r²SCAN predicts that RbNa2SbSeS3 in Cm (on the lattice of CsNa2SbSeS3) (remark: without LO-TO splitting) has a highest zone-center phonon of 368 cm-1.

mTASK gives Ag1 B1 Mg1 O3 in P-1, #2 (remark: doubtful) a hole mass (harmonic mean over directions) of 2.381 m_e.

rVV10 predicts that Sr2Hf2ZrO8 in C2/m has a calculated band gap of 4.09 eV.

AM05 gives B2 Ba1 Hf1 O6 in R-3c, #167 an electron effective mass of 1.08 m_e.

HSE predicts that hexagonal tungsten monocarbide ((11-20) in-plane biaxial strain of -3%) has a volume of 9.9 Å³/atom. As measured, unstrained WC (P-6m2) has a volume of 10.32 Å³/atom (diffraction).

vdW-DF-cx predicts that Fe1 Ga5 Sc1 in P4/mmm, #123 has a density of states within about 0.2 eV of the Fermi level of 0.444 states/eV per atom.

PET-OMAD-S (machine-learned potential) gives GaAl3SbAs3 in R3m (-1.2% uniaxial strain along [1-100]) (remark: without LO-TO splitting) a highest zone-center phonon of 358 cm-1.

PET-OMat-S+D3(BJ) (machine-learned potential) gives Br3 In1 Rb1 in Imm2, #44 a formation energy of -1.43 eV/atom.

AM05 gives Pt1 Ru1 in P4/mmm, #123 a density of states within about 0.4 eV of the Fermi level of 1.349 states/eV per atom.

GGA-PBEsol predicts that Co1 Cu2 Sn2 in P-6m2, #187 has a lowest optical phonon at the zone centre (negative if imaginary) of 105.8 cm⁻¹.

CHGNet 0.3.0+D3(BJ) (machine-learned potential) gives Ce2 Fe1 K1 O6 in R-3, #148 a lowest optical phonon at the zone centre (negative if imaginary) of 57.53 cm⁻¹.

rev-vdW-DF2 predicts that Ge1 Si3 Ta1 W1 in P4mm, #99 (remark: doubtful: it includes the strain energy of another functional's geometry) has a formation energy of -0.17 eV/atom.